compound; symmetry; case; functional; result; experiment
K2NiF4-type Ca2SiO4; I4/mmm; -; B3PW91; computed minimum direct energy gap 7.233 eV; -
SrSc2O4; Fd-3m; -; hybrid DFT (HSE06); computed minimum direct energy gap 5.729 eV; -
disilicon dinitride oxide; No. 36; biaxially strained by -4.5% in the (010) plane, cell otherwise fixed; B3PW91; computed minimum direct energy gap 7.941 eV; -
orthorhombic cadmium diphosphide; -; -0.5% uniaxial strain parallel to [010]; hybrid DFT (HSE06); computed minimum direct energy gap 2.483 eV; unstrained CdP2 (P43212): band gap = 2.02 eV (single crystal, 293 K)
cesium hexafluorobromate(V); No. 166; +2.25% biaxial strain parallel to (11-20); HISS+SOC; "computed minimum direct energy gap 5.814 eV; E_strained − E_unstrained 0.925 meV per atom; mean biaxial stress (tension positive) 0.315 GPa"; -
tetragonal germanium(IV) oxide; -; -2% uniaxial strain parallel to [110]; hybrid DFT (HSE06); computed minimum direct energy gap 3.913 eV; unstrained GeO2 (rutile, P42/mnm): band gap = 4.68 eV
Na2SrPbCl6; R3; on the lattice of Na2SrPbBr6; DFT (r2SCAN); computed minimum direct energy gap 4.885 eV; -
C2O2Rb; No. 12; cell parameters taken from CsC2O2; hybrid DFT (HSE06); computed minimum direct energy gap 4.360 eV; -